Crystal & Space group & Case & Theory & Remark & Ionization energy [eV] & experiment \\
\hline
tin zinc selenide (SnZnSe$_2$) & R3m, #160 & sheet, number of layers: 2 & PBEsol+D3 & doubtful & 4.39 & - \\
titanium tin sulfide (TiSn$_4$S$_{10}$) & - & sheet & DFT-PBE & - & 6.44 & - \\
In5GaTe5Se & - & sheet & DFT-PBE & - & 5.47 & - \\
WSTe & P-3m1, #164 & sheet, number of layers: 2 & rev-vdW-DF2 & - & 5.88 & - \\
wurtzite AlAs(11-20) surface & P6$_3$mc, #186 & thickness t = 8.0 Å & RPBE+D3 & - & 5.45 & AlAs (F-43m): ionisation energy 6 eV \\
aluminum gallium oxide (AlGaO$_3$) & R3c, #161 & (11-20) slab, thickness t = 9.7 Å & DFT (r2SCAN) & - & 7.35 & - \\
rocksalt SrTe(110) surface & - & thickness t = 11.9 Å & DFT-PBE & - & 4.03 & - \\
GeSb$_2$SeTe$_3$ & - & neutral Te-on-Se antisite defect in a sheet, cell size N$_{atoms}$ = 28 & DFT-PBEsol & doubtful & 4.36 & - \\
magnesium oxide (MgO) & - & (10-10) film, thickness ≈ 12 Å, Zn substituted for the outermost Mg & HSE06+D4 & - & 6.57 & - \\
monoclinic ZrO$_2$(001) surface & P2$_1$/c, #14 & thickness t = 10.6 Å & HSE06@PBE & - & 8.37 & - \\
Sn$_2$GeSe$_6$ & C2/m, #12 & sheet, number of layers: 1 & PBE+D3(BJ) & - & 5.77 & - \\
LiGaSe2 & I-42d & (110) surface, 8.3 Å film & HSE06@PBE & - & 6.68 & - \\
Cd2PI & P3m1 & (11-20) surface, 4.3 Å film & HSE06@PBE & - & 6.16 & - \\
BiSbSeTe$_2$ & R3m, #160 & sheet, number of layers: 1 & hybrid DFT (HSE06) & doubtful & 5.35 & - \\
tetragonal SrC2 & I4/mmm & (110) surface, 11.6 Å film & DFT-PBEsol & - & 4.63 & - \\
Sn$_2$PtS$_3$Se$_3$ & Cm, #8 & sheet, number of layers: 2 & DFT-PBE & doubtful & 5.68 & - \\
rocksalt SrS(110) surface & Fm-3m, #225 & thickness t = 8.6 Å & PBE0@PBE & - & 5.30 & - \\
rock-salt PbSe & Fm-3m & (001) surface, 9.4 Å film & DFT (r2SCAN) & - & 4.63 & - \\
Ge$_2$SSe & P2$_1$/m, #11 & sheet, number of layers: 4 & HSE06@PBE & - & 5.08 & Ge2SSe (alloy, Pnma): ionisation energy 5.6 eV (XPS) \\
2H-WTe2 & P63/mmc & sheet, 2 layers & rev-vdW-DF2 & - & 4.83 & - \\
barium strontium chloride (BaSrCl$_4$) & P4/mmm, #123 & (101) slab, thickness t = 16.3 Å & DFT-PBEsol & - & 7.12 & - \\
Sn$_2$Ge$_2$SSe$_3$ & Pm, #6 & sheet, number of layers: 2 & DFT (LDA) & doubtful & 5.06 & - \\
Sn4TeS3Se4 & P3m1 & sheet, 2 layers & revPBE+D3(BJ) & doubtful & 5.67 & - \\
TeO$_2$ & - & (001) film, thickness ≈ 9 Å, Si substituted for the outermost Te & DFT-PBEsol & - & 6.44 & - \\
wurtzite HgTe(10-10) surface & - & thickness t = 4.0 Å & revPBE & - & 4.87 & HgTe (F-43m): ionisation energy 5.5 eV (photoelectric threshold) \\
SiGeO$_4$(100) surface & P2$_1$, #4 & thickness t = 13.2 Å & DFT-PBE & - & 6.75 & - \\
theta-Al2O3 & C2/m & (100) surface, 11.5 Å film & PBEsol+D3(BJ) & - & 7.06 & - \\
Ga$_3$As$_2$P(100) surface & I-4m2, #119 & thickness t = 6.0 Å & DFT (LDA) & - & 5.31 & - \\
Mo3Te2Se4 & - & sheet & DFT-PBEsol & - & 5.13 & - \\
PbZrBr6 & P312 & sheet, 3 layers & rev-vdW-DF2 & - & 7.05 & - \\
SiGe(001) surface & C2/c, #15 & d$_{slab}$ = 4.8 Å, hydrogen termination & DFT (LDA) & - & 4.87 & - \\
LiCuS & P63/mmc & (11-20) surface, 3.9 Å film & DFT (r2SCAN) & - & 4.20 & - \\